DFT results

Al3N2As (Cmc21), +2.25% biaxial strain in the (001) plane, other dimensions held | HSE06 | computed min. direct gap 2.866 eV | directionally averaged hole effective mass (harmonic mean) 0.936 m_0 | E(ε) − E(0) 15.07 meV/atom | average in-plane stress (tensile positive) 7.725 GPa
Y<sub>4</sub>PtGa<sub>3</sub> (Imm2), at a pressure of 1 GPa | r2SCAN | electronic density of states near the Fermi level (within about 0.2 eV) 0.612 states/eV per atom
S (sulphur) (Cmcm), at a pressure of 3 GPa | PET-MAD-S 1.6+D3(BJ) (machine-learned potential) | volume 21.0 Å^3/atom; vs measured: S (Fddd) at ambient pressure: volume 25.78 Å³/atom (diffraction)
RbVBr<sub>3</sub> (P6<sub>3</sub>/mmc) | HSE06 | magnetization M 0.60 μB/atom
Ca2Rh3Pt (R-3m), at 5 GPa | r2SCAN-L | electronic density of states near the Fermi level (within about 0.2 eV) 0.763 states/eV per atom
zinc gallate spinel, uniaxial [001] strain of +1.6% | vdW-DF3-opt1 | conduction-band effective mass 0.23 m_0
Co<sub>5</sub>Ni<sub>3</sub> (Cmmm), uniaxial [100] strain of +1.5% | PBEsol+SOC | magnetization M 1.28 μB/atom
Ti<sub>3</sub>Ni<sub>3</sub>Ge<sub>2</sub>Si (Imm2) | r2SCAN+rVV10 (remark: doubtful: it includes the strain energy of another functional's geometry) | ΔH<sub>f</sub> -0.78 eV atom⁻¹
MoPdSi (Pnma) | r2SCAN | electronic density of states near the Fermi level (within about 0.4 eV) 0.680 states/eV per atom | Hill shear modulus 77.66 GPa | Young's modulus (Voigt–Reuss–Hill average) 209.1 GPa | ν<sub>H</sub> 0.346 | longitudinal wave speed c<sub>L</sub> in a polycrystal 6.073 km s⁻¹ | transverse sound velocity v<sub>t</sub> of the polycrystalline aggregate 2.945 km s⁻¹
SbAlB<sub>2</sub>P<sub>4</sub> (P3m1) | PET-MAD-S 1.6 (machine-learned potential) | Hill shear modulus 33.51 GPa | Young's modulus (Voigt–Reuss–Hill average) 86.04 GPa | elastic stiffness constant C<sub>11</sub> 145.0 GPa | elastic stiffness constant C<sub>12</sub> 53.88 GPa | elastic stiffness constant C<sub>13</sub> 24.00 GPa | elastic stiffness constant C<sub>33</sub> 114.5 GPa
Pt5ZnP (P4/mmm), at 2.5 GPa | OFR2 | electronic density of states near the Fermi level (within about 0.2 eV) 0.435 states/eV per atom
Zr<sub>3</sub>PtPdNiAl<sub>3</sub> (P-62c) | r2SCAN | computed band-gap energy 0.00 eV
La<sub>2</sub>IrO<sub>5</sub> (I4/m) | PBEsol | volume 14.4 Å^3/atom
KPrCdSe<sub>3</sub> (Cmcm) | MACE-MPA-0 (machine-learned potential) | Hill shear modulus 11.41 GPa | Young's modulus (Voigt–Reuss–Hill average) 29.12 GPa | ν<sub>H</sub> 0.276 | longitudinal wave speed c<sub>L</sub> in a polycrystal 2.815 km s⁻¹ | transverse sound velocity v<sub>t</sub> of the polycrystalline aggregate 1.567 km s⁻¹ | Debye temperature from elastic constants 164.5 K
α-Zn2V2O7 (C2/c), on the lattice of Ni2V2O7 | HSE06 (remark: doubtful) | conduction-band effective mass 2.48 m_0
FeSiO<sub>3</sub> (ferrous metasilicate) (Pmma) | SOGGA (remark: doubtful: it includes the strain energy of another functional's geometry) | ΔH<sub>f</sub> -1.89 eV atom⁻¹; vs measured: FeSiO3 (phase not stated): formation enthalpy -1205 kJ/mol
VMoN<sub>2</sub> (P-6m2) | r2SCAN | bulk modulus B 361 GPa
Cd8Se3Te5 (P3m1) | SevenNet-0 (machine-learned potential) | ΔH<sub>f</sub> -0.53 eV atom⁻¹
Ca<sub>4</sub>CoNi<sub>3</sub>Ga<sub>8</sub> (Cm) | PBEsol | electronic density of states near the Fermi level (within about 0.4 eV) 0.525 states/eV per atom
Cu3PSe4 (Pmn21), +3% uniaxial strain along [100], other dimensions held | SevenNet-l3i5 (machine-learned potential) | E(ε) − E(0) 4.518 meV/atom | stress along the uniaxial loading direction (positive for tension) 2.245 GPa
B5PAs3Sb (R3m), -1% biaxial strain in the (0001) plane | r2SCAN | directionally averaged hole effective mass (harmonic mean) 0.284 m_0 | E(ε) − E(0) 3.322 meV/atom | average in-plane stress (tensile positive) -3.737 GPa
WO<sub>3</sub> (tungsten(VI) oxide) (P-42<sub>1</sub>m), uniaxial [001] strain of -1.6% | SOGGA11 | volume 14.3 Å^3/atom; vs measured: unstrained WO3 (P21/c): volume 13.22 Å³/atom (diffraction)
Ti<sub>2</sub>RuNiBi<sub>2</sub> (I-42d), cell parameters taken from Ti<sub>2</sub>RuNiSb<sub>2</sub> | HSE06 | computed min. direct gap 0.873 eV
NiTa2Se6 (C2/m), at 0.5 GPa | r2SCAN+rVV10 | electronic density of states near the Fermi level (within about 0.2 eV) 0.164 states/eV per atom
Au<sub>3</sub>Cu<sub>4</sub>Si (P4/mmm), at a pressure of 3 GPa | PBEsol | volume 13.6 Å^3/atom
MnNi<sub>5</sub>Al (P4/mmm) | PBEsol (remark: not the ground state) | a-axis length 3.489 Å | length of lattice vector c 6.763 Å | mass density 7.573 g/cm3 | average nearest-neighbor distance ⟨d<sub>NN</sub>⟩ 2.420 Å
ZnAu2GeS4 (Pmn2_1) | SCAN (remark: doubtful: it includes the strain energy of another functional's geometry) | ΔH<sub>f</sub> -0.32 eV atom⁻¹
FeCo<sub>2</sub>Ni (P2/m) | AM05 | electronic density of states near the Fermi level (within about 0.2 eV) 0.862 states/eV per atom | mean Fermi speed 3.058 10⁵ m/s | spin polarization near E<sub>F</sub> -62.44 % | largest on-site spin moment 2.546 μB
Mg<sub>2</sub>Nb<sub>3</sub>O<sub>8</sub> (C2/m) | PBEsol (remark: doubtful: a missing or small moment may come from starting with too little spin, or none) | computed band-gap energy 0.00 eV
Ni<sub>4</sub>CuSn<sub>2</sub>Sb (I4/mmm) | HISS | volume 16.3 Å^3/atom
Mg<sub>3</sub>Lu<sub>4</sub>Al (P4/mmm) | PBEsol | electronic density of states near the Fermi level (within about 0.2 eV) 0.829 states/eV per atom | Hill shear modulus 29.73 GPa | Young's modulus (Voigt–Reuss–Hill average) 74.90 GPa | elastic stiffness constant C<sub>11</sub> 70.99 GPa | elastic stiffness constant C<sub>12</sub> 40.34 GPa | elastic stiffness constant C<sub>13</sub> 46.04 GPa
V<sub>2</sub>Pd<sub>3</sub>Pt<sub>3</sub> (Fmmm) | optB88-vdW | computed band-gap energy 0.00 eV